## orthorhombic LaMnSi2 (lanthanum manganese silicide) (Cmcm)
RPBE results
magnetic moment per atom: 0.5 μ_B/atom
lab value: saturation moment per atom 0.45 μB (powder, 4.2 K, magnetisation extrapolated to infinite field)

## cubic Ag2CoSb (silver cobalt antimonide) (Fm-3m), with the lattice vectors of Ag2CoAl
DFT-PBE results
remark: doubtful
magnetic moment per atom: 0.3 μ_B/atom